When ZnBeSi2N4 (space group Pc) is calculated with HSEsol, the formation energy per atom is -1.2 eV per atom.

We ran r2SCAN+rVV10 on monoclinic AlCd<sub>2</sub>LiS<sub>6</sub>Zn<sub>2</sub> (space group P2<sub>1</sub>) and found that its formation energy per atom is -1.1 eV per atom.

We ran PBEsol on tetragonal Al<sub>2</sub>MgRu<sub>2</sub> (space group I4/mmm) and found that its formation energy per atom is -0.4 eV per atom.

When triclinic Au<sub>13</sub>Cu<sub>2</sub> (space group P-1) is calculated with r2SCAN, the formation energy per atom is 0.0 eV per atom.

When triclinic Al<sub>7</sub>BO<sub>28</sub>TiV<sub>7</sub> (space group P1) is calculated with HSE06, the formation energy per atom is -2.8 eV per atom.

We ran r2SCAN on tetragonal Nb<sub>4</sub>O<sub>14</sub>Ru<sub>3</sub> (space group P4<sub>2</sub>/mnm) and found that its formation energy per atom is -2.2 eV per atom.

We ran r2SCAN on Nd3Ac5O12 (space group P3m1) and found that its formation energy per atom is -3.6 eV per atom.

When hexagonal BN (space group P-62c) is calculated with r2SCAN+rVV10, the formation energy per atom is -1.4 eV per atom. In the lab, BN (phase not stated) shows a formation enthalpy of -252.3 kJ/mol, or -1.307 eV/atom (298 K).

We ran r2SCAN on rhombohedral Al<sub>5</sub>Cu<sub>2</sub>Ni<sub>3</sub> (space group R-3m) and found that its formation energy per atom is -0.5 eV per atom.

When monoclinic BeGeN<sub>4</sub>SiZn (space group Pc) is calculated with HSE06, the formation energy per atom is -0.8 eV per atom.

When tetragonal C<sub>9</sub>Cs<sub>2</sub>Zr<sub>9</sub> (space group P4/nmm) (spin polarisation off) is calculated with r2SCAN+rVV10, the formation energy per atom is -0.8 eV per atom.

When TeO2 (space group P42/mbc) is calculated with r2SCAN+rVV10, the formation energy per atom is -1.1 eV per atom. In experiments on TeO2 (P43212), the formation enthalpy is -322.7 kJ/mol (298.15 K).

When Ti2Cd2B3 (space group Cmcm) is calculated with r2SCAN+rVV10, the formation energy per atom is -0.7 eV per atom.

We ran rev-vdW-DF2 on MgSbTe2I (space group P321) and found that its formation energy per atom is -0.5 eV per atom.

When WTa4Sc7NaC9F6 (space group P1) is calculated with r2SCAN, the formation energy per atom is -1.8 eV per atom.

When orthorhombic Ta<sub>2</sub>TlZr (space group Cmcm) (spin polarisation off) is calculated with r2SCAN, the formation energy per atom is 0.0 eV per atom.

We ran r2SCAN on tetragonal Fe<sub>4</sub>GaPt<sub>3</sub> (space group I4/mmm) and found that its formation energy per atom is -0.3 eV per atom.

We ran r2SCAN+rVV10 on tetragonal Be<sub>4</sub>MgO<sub>5</sub> (space group I-4) and found that its formation energy per atom is -2.9 eV per atom.

We ran r2SCAN+rVV10 on tetragonal CdS<sub>5</sub>Zn<sub>4</sub> (space group I-4) and found that its formation energy per atom is -0.9 eV per atom.

When RbTaO3 (space group Pm-3m) is calculated with HSE06, the formation energy per atom is -2.6 eV per atom.

When Y4MnFe7O20 (space group P2) is calculated with r2SCAN+U, the formation energy per atom is -2.4 eV per atom.

When rhombohedral SnTe (space group R-3) is calculated with r2SCAN+rVV10, the formation energy per atom is -0.1 eV per atom. In experiments on SnTe (cubic, Fm-3m), the formation enthalpy is -61.1 kJ/mol.

We ran r2SCAN+U on monoclinic Al<sub>2</sub>Cu<sub>3</sub>IrO<sub>6</sub> (space group C2/m) and found that its formation energy per atom is -1.8 eV per atom.

When cubic Ca<sub>6</sub>O<sub>8</sub>V (space group Fm-3m) is calculated with r2SCAN+U, the formation energy per atom is -3.1 eV per atom.

When orthorhombic HfMo<sub>9</sub>N<sub>6</sub>W<sub>2</sub> (space group Imm2) is calculated with r2SCAN, the formation energy per atom is -0.4 eV per atom.

We ran r2SCAN+rVV10 on tetragonal STa<sub>7</sub> (space group P4/nmm) and found that its formation energy per atom is -0.3 eV per atom.

When cubic TiS2 (space group Fd-3m) is calculated with r2SCAN+rVV10, the formation energy per atom is -1.5 eV per atom. When TiS2 (hexagonal, P-3m1) is measured, the formation enthalpy is -407.1 kJ/mol (298 K).

When tetragonal B<sub>2</sub>BrCo<sub>4</sub>La<sub>3</sub>Si<sub>2</sub> (space group I-4m2) (spin polarisation off) is calculated with r2SCAN, the formation energy per atom is -0.7 eV per atom.

When monoclinic O<sub>3</sub>Rb<sub>2</sub>Ti (space group C2/m) is calculated with r2SCAN, the formation energy per atom is -2.6 eV per atom.

We ran HSEsol on Al7Ga8Ag16PrSe32 (space group P-4) and found that its formation energy per atom is -0.7 eV per atom.

We ran r2SCAN+rVV10 on hexagonal LuNb<sub>4</sub>Se<sub>8</sub> (space group P6<sub>3</sub>/mmc) and found that its formation energy per atom is -1.3 eV per atom.

When LaGd (space group P63/mmc) is calculated with r2SCAN, the formation energy per atom is 0.0 eV per atom.